Calculated properties

Within r2SCAN+SOC, a neutral rhodium vacancy (site 5 of 5) in WRh5 [Amm2, #38] (periodic cell with 36 atoms) is found to have a near-Fermi-level density of states (DOS, window half-width ≈ 0.4 eV) of 1.034 states/eV per atom. Sn5Te6 [C2/m] was studied in DFT (PBEsol), where its frequency of the lowest Γ-point optical mode (negative values denote imaginary frequencies) equals 37.06 cm⁻¹. Ru2Ni3Cu2(11-20) surface [R-3m, #166] (6.5-Å-thick slab) was studied in DFT (PBEsol), where its near-Fermi-level density of states (DOS, window half-width ≈ 0.2 eV) equals 1.307 states/eV per atom, its spin polarization P close to the Fermi level equals -46.80 % and its largest local magnetic moment (spin contribution) equals 0.777 μB. CaRuGa2 [R-3m, #166] was studied in PET-MAD-S 1.6 (machine-learned potential), where its elastic stiffness constant C44 equals 26.51 GPa, its Poisson's ratio (Voigt–Reuss–Hill average) equals 0.308, its polycrystalline longitudinal elastic wave velocity vl equals 4.464 km s⁻¹, its isotropic aggregate VS equals 2.349 km s⁻¹ and its ΘD (elastic) equals 287.7 K. A 2D sheet of TaSnS4 [C2/m, #12] (3-layer-thick film) was studied in HSE06+D3(BJ) (remark: doubtful), where its electron work function equals 5.75 eV. Bi substituting for As in Mg2Si2P3As [C2] (1 in 8) was studied in r2SCAN+D3(BJ), where its calculated maximum bandgap in the neighbourhood of the Fermi energy equals 1.412 eV and its calculated HOMO-LUMO energy gap ΔEHL equals 1.412 eV. A neutral phosphorus-on-nickel antisite defect in HfNi4P2 [P42/mnm, #136] (28 atoms per supercell, pure elements as reference) was studied in DFT (PBEsol), where its formation energy equals 1.40 eV. Within HSE06 hybrid DFT, Ir substituting for Pt in PtPdF5 [C2/c] (1 in 4) (remark: doubtful) is found to have a total spin magnetic moment of the cell of 1 μB. A (100)-oriented film of YNiSiN (ca. 7 Å thick, in the ordered crystal's own setting) was studied in DFT (PBEsol), where its a-axis lattice constant equals 3.601 Å, its length of lattice vector b equals 8.207 Å, its mean nearest-neighbour distance equals 2.008 Å and its height difference Δz between the highest and lowest atoms equals 5.774 Å. Ta6Mo2W3Co [Immm, #71] was studied in r2SCAN meta-GGA, where its near-Fermi-level density of states (DOS, window half-width ≈ 0.4 eV) equals 0.609 states/eV per atom, its G_VRH equals 100.7 GPa, its VRH-averaged elastic modulus E equals 265.8 GPa, its mixing energy relative to Ta6Mo5Co and Ta6W5Co in the Immm structure equals 7.558 meV per atom, its Poisson's ratio (Voigt–Reuss–Hill average) equals 0.320 and its polycrystalline longitudinal elastic wave velocity vl equals 4.879 km s⁻¹. Hf3Ti3CuTe2 [P-62m, #189] was studied in r2SCAN meta-GGA, where its calculated VBM–CBM gap equals 0.00 eV. Oxygen-site fluorine (site 2 of 4) in beta-strontium monoaluminate [P63, #173] (site fraction 1/24) was studied in DFT (PBEsol), where its calculated maximum bandgap in the neighbourhood of the Fermi energy equals 3.788 eV and its calculated HOMO-LUMO energy gap ΔEHL equals 0.000 eV. In the lab, undoped SrAl2O4 (P21) shows a band gap of 6.5 eV. Within r2SCAN+rVV10, CsAgAu2Se2 [C2/m, #12] (remark: doubtful: it relaxed to a cell whose proportions differ from the given one's by over 8%) is found to have a calculated maximum bandgap in the neighbourhood of the Fermi energy of 1.670 eV and a calculated HOMO-LUMO energy gap ΔEHL of 1.670 eV. ordered Ta0.5Nb0.5As [Pc, #7] was studied in DFT (PBEsol), where its ΘD (elastic) equals 402.6 K. Within r2SCAN+rVV10, the (100) surface of Mg4NiO5 [C2/m] (12.8 Å film) is found to have a magnetization M of 0.22 Bohr magnetons per atom. Within HSE06 hybrid DFT, a (001)-oriented film of MgRhZn (ca. 14 Å thick, in the ordered crystal's own setting) is found to have a near-Fermi-level density of states (DOS, window half-width ≈ 0.2 eV) of 0.337 states/eV per atom. Within r2SCAN meta-GGA, a neutral ruthenium vacancy (site 2 of 7) in Ti3Ta2Nb2Ru7 [Pm, #6] (periodic cell with 28 atoms) is found to have a near-Fermi-level density of states (DOS, window half-width ≈ 0.4 eV) of 0.564 states/eV per atom. Within SCAN, CaAg4P2 [P42/mnm, #136] is found to have a near-Fermi-level density of states (DOS, window half-width ≈ 0.4 eV) of 0.156 states/eV per atom. FrRbMnF6 [F-43m, #216] was studied in HSE06 hybrid DFT, where its formation energy from the elements equals -2.78 eV atom⁻¹. Al substituting for Ge (4-fold site) in La2AgZn4Ge3 [C222] (1 in 9) was studied in HISS, where its near-Fermi-level density of states (DOS, window half-width ≈ 0.4 eV) equals 0.224 states/eV per atom. A neutral aluminum vacancy in Hf2Cr3Al [R-3m, #166] (24 atoms per supercell, pure elements as reference) was studied in PET-MAD-S 1.6 (machine-learned potential), where its formation energy equals 3.77 eV. LaNi4Cu [F-43m, #216] was studied in HSEsol, where its near-Fermi-level density of states (DOS, window half-width ≈ 0.4 eV) equals 0.560 states/eV per atom. A neutral tin-on-gold antisite defect (5-fold site) in Ba2Au3Sn4Ge [P-4m2, #115] (periodic cell with 30 atoms) was studied in r2SCAN meta-GGA, where its average outward displacement of the defect's nearest neighbors equals 0.152 Å and its max. displacement of host atoms equals 0.231 Å. A neutral Pd-on-Ca antisite in Ca2Pd2Si [Fdd2] (30-atom cell) was studied in DFT (PBEsol), where its near-Fermi-level density of states (DOS, window half-width ≈ 0.4 eV) equals 0.365 states/eV per atom.